First-principles data

According to PET-OMat-S (machine-learned potential), Fe2BiAsO6 (R3, rhombohedral) (remark: without LO-TO splitting) has a top zone-centre optical mode of 698 cm^-1.
At the DFT-PBEsol level, K2TaNbO6 (P4/mmm, tetragonal) (remark: without LO-TO splitting) shows a top zone-centre optical mode of 819 cm^-1.
According to SevenNet-0 (machine-learned potential), VZn3 (Pm-3m, cubic) (-4.5% biaxial strain in the (001) plane) (remark: without LO-TO splitting) has a top zone-centre optical mode of 237 cm^-1.
According to DFT-PBE, an isolated sheet of PbF2 (remark: without LO-TO splitting) has a top zone-centre optical mode of 233 cm^-1.
At the rigid-ion Morse (force field) level, MgZnGe2O6 (R3, rhombohedral) (remark: without LO-TO splitting) shows a top zone-centre optical mode of 865 cm^-1.
According to MACE-MPA-0 (machine-learned potential), BiNbSe4 (P-4m2, tetragonal) (remark: doubtful; without LO-TO splitting) has a top zone-centre optical mode of 173 cm^-1.
At the CHGNet 0.3.0 (machine-learned potential) level, Ta2O5 (Cmmm) (-1% uniaxial strain along [010]) (remark: without LO-TO splitting) shows a top zone-centre optical mode of 801 cm^-1.
At the DFT-PBE level, L10 PtPd (P4/mmm) (-0.75% biaxial strain in the (001) plane) (remark: without LO-TO splitting) shows a top zone-centre optical mode of 200 cm^-1.
At the rigid-ion Morse (force field) level, SnGeSi2O8 (Pmmm, orthorhombic) (remark: without LO-TO splitting) shows a top zone-centre optical mode of 999 cm^-1.
According to optB88-vdW, GeSc4Te7 (P-3m1) (remark: without LO-TO splitting) has a top zone-centre optical mode of 242 cm^-1.
At the PET-OMAD-S (machine-learned potential) level, PbMg3S4 (R3m, rhombohedral) (remark: without LO-TO splitting) shows a top zone-centre optical mode of 367 cm^-1.
According to DFT-PBEsol, GeSi4C5 (P3m1) (on the lattice of SnSi4C5) (remark: without LO-TO splitting) has a top zone-centre optical mode of 842 cm^-1.
As measured, HgTe (zinc blende, F-43m) has a highest zone-centre phonon of 116 cm⁻¹ (film, 1.5 K, resonant Raman scattering). At the PBE+D3(BJ) level, zinc-blende HgTe (+2.4% uniaxial strain along [001]) (remark: without LO-TO splitting) shows a top zone-centre optical mode of 111 cm^-1.
According to DFT (LDA), GaBPSb (P3m1) (remark: without LO-TO splitting) has a top zone-centre optical mode of 677 cm^-1.
At the PET-OMat-S+D3(BJ) (machine-learned potential) level, ZnCdIn4Se8 (C2, monoclinic) (remark: without LO-TO splitting) shows a top zone-centre optical mode of 219 cm^-1.
At the DFT-PBE level, Ba3ZnP2S (P4/mmm) (at 1 GPa) (remark: without LO-TO splitting) shows a top zone-centre optical mode of 412 cm^-1.